DFT results

formula  space group  case  method  result  experimental value
In$_4$AsBi$_3$  R3m  -  DFT-r2SCAN  DOS within ~0.2 eV of E$_F$ 0.069 states/eV per atom  -
CO$_2$  C2  -2% biaxial strain parallel to (001)  SevenNet-l3i5 (machine-learned potential)  atomic volume 9 A^3/atom  unstrained CO2 (Pa-3): volume = 14.82 Å³/atom (150 K, diffraction)
Mg$_2$CdZnO$_4$  P$\bar{4}$m2  under an applied pressure of 4 GPa  PET-OMat-S (machine-learned potential)  direction-averaged lattice contribution to the thermal conductivity at room temperature 20.03 W/(m K); lattice contribution to the thermal conductivity normal to the c axis at room temperature 25.16 W/(m K); c-axis phonon thermal conductivity κ$_{ph}$ at room temperature 9.759 W/(m K); mean κ$_{lat}$ of the monoisotopic crystal at room temperature 21.35 W/(m K)  -
3R-TaS$_2$  -  -1% biaxial strain parallel to (0001)  HSEsol  DOS within ~0.2 eV of E$_F$ 0.599 states/eV per atom; mean Fermi speed 3.408 10⁵ m/s  -